DFT results

formula  space group  case  method  volume [Å³ per atom]  measured
ScBi2FeO6  R3  +1% isotropic strain within the (0001) plane  PBEsol+U  13.1  -
CrN  I4/mmm  -  PBE  8.8  CrN (Fm-3m): volume 8.92 Å³/atom (diffraction)
GeYSbS4  I-4m2  under an applied pressure of 3 GPa  LDA  21.2  -
LiBiO3  R-3  -  SevenNet-0+D3(BJ) (machine-learned potential)  12.5  -
ordered Hf0.5Ti0.5O2  I-4m2  +1.2% isotropic strain within the (001) plane  PBEsol  12.7  -
Ge2ZrSiO6  Pmm2  -  PBEsol  12.1  -
ordered Hf0.25Zr0.75O2  P-4m2  +3% isotropic strain within the (001) plane  MACE-MPA-0+D3(BJ) (machine-learned potential)  12.0  -
KLaZr2O6  Pmm2  at 8 GPa  MACE-MPA-0 (machine-learned potential)  14.0  -
ZrVC2  C2/m  ε_[100] = +1.6%, uniaxial  PBE  11.1  -
Ba2Sn3  Immm  +0.8% biaxial strain in the (010) plane  PBEsol  34.9  -
ordered In0.875Ga0.125As  Pm  -  LDA  26.8  -
TmMn3FeC  P6/mmm  -  PBE  12.6  -